Task: estimate the HSE06 result for Ba2NiP2 (space group I4/mmm) (at 3 GPa).
Answer: maximum spin magnetic moment on a single atom 1.149 Bohr magnetons

Q: What does PBEsol give for WPtNi2Ge2 (space group P4mm)?
A: The average DOS within approximately ±0.2 eV of the Fermi level is 0.700 states/eV per atom.

Task: estimate the r2SCAN result for SrNa2Se2 (space group P-3m1) ((11-20) biaxial strain, ε = +1%).
Answer: directionally averaged hole effective mass (harmonic mean) 0.763 mₑ, strain energy 0.984 meV atom⁻¹ and average in-plane stress (tensile positive) 0.649 GPa

Task: estimate the r2SCAN result for CdCuZn2O4 (space group P2/m).
Answer: average DOS within approximately ±0.2 eV of the Fermi level 0.413 states/eV per atom

Task: estimate the PBEsol result for Ag2GeS3 (space group Cmc2_1) ((100) plane strained biaxially by +2.4%, remaining dimensions unchanged).
Answer: strain energy 10.45 meV atom⁻¹ and average in-plane stress (tensile positive) 3.186 GPa

Task: estimate the r2SCAN result for NbSi5C6 (space group P-4m2).
Answer: volume 11 Å³ per atom

Q: What does r2SCAN give for NiIrCoTa (space group Pmmm)?
A: The calculated band gap is 0.0 eV.

Task: estimate the r2SCAN result for BeCd4STe4 (space group R3m).
Answer: bulk modulus K 45 GPa

Task: estimate the HSE06 result for NaLiBeGeSe4 (space group I-4) (-1% uniaxial strain along [001]).
Answer: conduction-band effective mass 0.66 mₑ

Q: What does r2SCAN give for RuNb3 (space group Pm-3n) (uniaxially strained by -1% along [111])?
A: The unit-cell parameter a is 5.137 angstrom, the density is 9.304 g/cm^3, the average nearest-neighbour interatomic distance is 2.641 angstrom, the shortest bond length from Nb to its first coordination sphere is 2.569 angstrom, the maximum distance from Nb to its first-shell neighbors is 3.153 angstrom and the avg. transverse strain εT is 0.382 %.

Q: What does DD-r2SCANH give for C3Cl3N3 (space group C2/c) (pressure: 4 GPa)?
A: The calculated lowest direct band-gap energy E_dir is 6.454 eV.

Task: estimate the r2SCAN result for GaInSc2O6 (space group R3).
Answer: formation energy per atom -2.9 eV/atom

Task: estimate the PBEsol result for PdPtCoFe (space group Pmmm).
Answer: minimum optical phonon frequency ω_min at the Γ point (imaginary modes negative) 111.7 1/cm

Q: What does MACE-MPA-0 (machine-learned potential) give for CdBa2As2 (space group Ibam) ([001], [010] shear strain component = +3%)?
A: The strain energy is 1.127 meV atom⁻¹ and the shear stress is 0.362 GPa.

Q: What does r2SCAN give for Hf2MgB6 (space group P6/mmm)?
A: The C33 is 444.2 GPa, the C44 is 197.5 GPa, the isotropic Poisson ratio (VRH) is 0.137, the polycrystalline longitudinal sound velocity is 7.787 km/s, the polycrystalline shear wave velocity is 5.050 km/s and the Debye temperature (elastic) is 771.8 K.

Q: What does r2SCAN give for Al4RuRh2 (space group R3m) ((0001) biaxial strain, ε = +2%)?
A: The volume is 15 Å³ per atom.

Q: What does GFN1-xTB (tight binding) give for In2PAs (space group Pm) (+2.4% biaxial strain in the (001) plane)?
A: The volume is 28 Å³ per atom.

Task: estimate the PET-OMat-S (machine-learned potential) result for Al7Ni2Nb2Ta (space group Cm) (uniaxially strained by +3% along [010]).
Answer: strain energy 10.29 meV atom⁻¹ and stress along the uniaxial loading direction (positive for tension) 6.838 GPa

Task: estimate the r2SCAN result for TiW2CrN4 (space group P3m1) (-3.6% biaxial strain in the (0001) plane, other dimensions held).
Answer: average DOS within approximately ±0.4 eV of the Fermi level 0.452 states/eV per atom, strain energy 73.32 meV atom⁻¹ and average in-plane stress (tensile positive) -36.50 GPa

As measured, ZnSe (F-43m) has a volume of 22.76 Å³/atom (diffraction).
Task: estimate the HSE06 result for ZnSe (space group P6_3mc).
Answer: volume 23 Å³ per atom

Task: estimate the LDA result for HfLaSbO6 (space group P312) ((11-20) biaxial strain, ε = +1%).
Answer: strain energy 1.423 meV atom⁻¹ and average in-plane stress (tensile positive) 1.861 GPa

Q: What does r2SCAN give for MoTi5 (space group P-3m1)?
A: The formation energy per atom is 0.0 eV/atom.

Q: What does HSE06 give for BiSn3Cu4Ba2 (space group P-4m2) ((100) biaxial strain, ε = -1%)?
A: The calculated band gap is 0.0 eV.

Task: estimate the LDA result for C16H28N2O2Zn (space group C2) (remark: doubtful: it includes the strain energy of another functional's geometry).
Answer: formation energy per atom -0.3 eV/atom

Q: What does WC give for CN (space group Pnnm)?
A: The Debye temperature (elastic) is 1724 K.

Q: What does PET-OMat-S (machine-learned potential) give for CrMn2Ni (space group Fm-3m) (remark: without LO-TO splitting)?
A: The highest Γ-point phonon frequency is 226 1/cm.

Measurements on IrGe (Pnma) find a Debye temperature of 158 K (orthorhombic MnP-type, ceramic, calorimetric, low-temperature specific heat fit below 6 K).
Task: estimate the r2SCAN result for IrGe (space group Pnma).
Answer: Debye temperature (elastic) 297.2 K

Task: estimate the HSE06 result for TaNiGa2 (space group P4/mmm).
Answer: calculated band gap 0.0 eV

Q: What does mBEEF give for Ti2YLaO6 (space group P4/mmm)?
A: The volume is 12 Å³ per atom.

Task: estimate the rVV10 result for CH7N7O4 (space group Pc) (remark: doubtful).
Answer: conduction-band effective mass 5.91 mₑ

Q: What does r2SCAN+D3(BJ) give for Co2S (space group Cmcm) (pressure: 6 GPa)?
A: The unit-cell parameter a is 3.322 angstrom, the lattice constant b is 12.99 angstrom, the c is 3.492 angstrom, the density is 6.610 g/cm^3, the average nearest-neighbour interatomic distance is 2.133 angstrom and the shortest bond length from S to its first coordination sphere is 2.127 angstrom.

Task: estimate the PBEsol result for MgBe2Zn2S5 (space group R3m) (-1% biaxial strain in the (10-10) plane).
Answer: directionally averaged hole effective mass (harmonic mean) 0.537 mₑ, strain energy 1.806 meV atom⁻¹ and average in-plane stress (tensile positive) -1.532 GPa